Simulation summary

We ran DFT-HSE06 on Cd substituting for Zn (site 1 of 2) in ZnAs2 in P21/c (1 in 16) and found that its theoretical largest energy gap near the Fermi level is 0.838 eV and its theoretical electronic gap between occupied and empty levels is 0.838 eV. Experiment gives undoped ZnAs2 (monoclinic, P21/c) a band gap of 1.05 eV (exciton optical spectroscopy).
When a neutral Sn interstitial in Sn2HfSiO6 in R3 (40-atom cell) is calculated with rVV10 (remark: doubtful), the theoretical largest energy gap near the Fermi level is 1.376 eV.